Crystal, Symmetry, Method, Result, observed
rhombohedral YOF, R-3m, r2SCAN+rVV10, formation energy per atom -4.3 eV/atom, "formation enthalpy = -1235 kJ/mol (powder, 298 K, oxide melt drop solution calorimetry)"
orthorhombic VRh2, Pnma, DFT-r2SCAN, formation energy per atom -0.4 eV/atom, -
tetragonal Pt4Au5, I4/mmm, DFT-r2SCAN, "chroma 7; CIELAB L* 88; a* value 1; b* 7; minimum principal-axis plasma energy ħω_p,min 5.44 eV; principal plasma energy ratio ħω_p,mid/ħω_p,max 1", -
monoclinic Sc3Bi2Te, C2/m, r2SCAN+rVV10, formation energy per atom -1.0 eV/atom, -
cubic Zr3Ni3Sb4, I-43d, r2SCAN+rVV10, ρ_calc 8.36 g cm⁻³; energy relative to competing phases -5 meV per atom; E_coh 5.12 eV/atom, -
tetragonal CsCdIn3, I4mm, r2SCAN+rVV10, formation energy per atom -0.2 eV/atom, -
orthorhombic PrGa4, Imma, DFT-r2SCAN, formation energy per atom -0.5 eV/atom, -
tetragonal Cd4TeSeS2, I-42m, DFT-r2SCAN, formation energy per atom -0.7 eV/atom, -
wolframite-type MnMoO4, P2/c, r2SCAN+U, "mean free path at which the normalized cumulative κph reaches 0.5 at room temperature in r²SCAN+U BTE calculations 11.5 nm; four-phonon contribution to the total scattering rate of heat-carrying phonons at room temperature (BTE, r2SCAN+U) 6.0 %", -
tetragonal Zn2GeS4, I-4, r2SCAN+rVV10, modulus of rigidity 32 GPa; E 80 GPa, -
V3Zn, Pm-3n, "Meep, on r2SCAN", wire-grid PER at 248 nm 26.1 dB; WGP transmission T (λ = 248 nm) 53 %, -
LaZnGa, P63/mmc, DFT-r2SCAN, calculated bandgap energy 0.0 eV, -
AuCu3-type YIn3, Pm-3m, "r2SCAN, from the Fermi surface", mean plasma frequency 6.51 eV, -
tetragonal LaZnSbO, P4/nmm, DFT-r2SCAN, modulus of rigidity 27 GPa; E 72 GPa, -
cubic K3GaF6, Fm-3m, "r2SCAN with independent particles and HSE06's gap, at long wavelengths", Δn(ω→0) in the IPA 0.000; zero-frequency IPA refractive index n(0) 1.40, -
ThSn2O6, C2/m, DFT-HSE06, calculated bandgap energy 4.6 eV, -
chalcopyrite ZnSiAs2, I-42d, "AMSET without the carriers' screening of phonons (r2SCAN's bands fitted to HSE06's, with spin-orbit coupling)", "polar optical phonon (POP) fraction of intrinsic hole scattering at 600 K 88 %; p-type power factor anisotropy at 600 K (AMSET, best-axis peak over worst-axis value at the same doping) 1.1; peak thermoelectric power factor (PF) for holes along the most favorable axis calculated with AMSET at 600 K 41.9 μW/(cm K²); hole conductivity σp from AMSET (10¹⁹ holes/cm³, 600 K) 123 S/cm; hole mobility at p = 10¹⁹ cm⁻³ and 600 K (AMSET) 77 cm²/(V s)", -
rhombohedral Mg4ZnSe5, R3m, DFT-HSE06, mean atomic volume 26 Å³ per atom, -
CrSnSe3, R-3, DFT-HSE06, calculated smallest direct gap 1.42 eV, -
monoclinic Sc5O5N, C2/m, DFT-r2SCAN, ρ_calc 4.14 g cm⁻³; energy relative to competing phases 47 meV per atom; E_coh 6.85 eV/atom; N(EF) 0.25 per eV per atom, -
orthorhombic CaCo2Si3, Cmcm, DFT-r2SCAN, formation energy per atom -0.5 eV/atom, -
Bi2HgO4, C2/m, "Meep, on r2SCAN with the gap of HSE06", wire-grid PER at 365 nm 1.0 dB; WGP transmission T (λ = 365 nm) 96 %, -
Fe3Co4Ge2, P-3m1, DFT-r2SCAN, ρ_calc 8.74 g cm⁻³; energy relative to competing phases 34 meV per atom; E_coh 4.67 eV/atom; N(EF) 0.53 per eV per atom, -
orthorhombic Y3Mg2Cu3, Cmcm, DFT-r2SCAN, mean atomic volume 22 Å³ per atom, -